PdPtS2 in Pmmm by HSE06, on the structure from r²SCAN → electronic permittivity in HSE06 11.00
K₂SnTe₅ in I4/mcm by r²SCAN+rVV10 → density 5.03 g/cm³, energy above competing phases -20 meV/atom, cohesive energy 2.88 eV/atom; vs lab value: density 5.02 g/cm³ (tetragonal, X-ray density)
ZrGeTe in P4/nmm by r²SCAN+D4 → volume 23 Å³/atom; vs lab value: volume 21.42 Å³/atom (diffraction)
TiO₂-II in Pbcn by DFT-r2SCAN → calculated band gap 3.0 eV; vs lab value: TiO2 (Pbcn): optical gap 3.18 eV (nanostructure, roughly, taken as an indirect gap, at an unstated temperature, by EELS and diffuse reflectance, on a nanocrystalline powder)
LaGaAl in P6̄m2 by phonons alone in PBEsol, at 300 K → mean free path of electrons at 300 K 4.4 nm
Sc₃ZrS₄ in Pm3̄m by DFT-PBE → density 4.14 g/cm³, energy above competing phases 87 meV/atom, cohesive energy 5.61 eV/atom, states at Fermi level 0.59 per eV per atom
HgCdSi₂As₄ in I4̄ by a calculation of effective masses (r²SCAN on HSE06's structure, without spin-orbit coupling) → distance from the holes' edge to the other spin's 0.00 eV, mean mass of the heavier carrier in r2SCAN 0.26 mₑ
CeNi4Ga in Cmmm by DFT-PBEsol → resistivity at 300 K of a square wire 8 nm wide 34.6 μΩ cm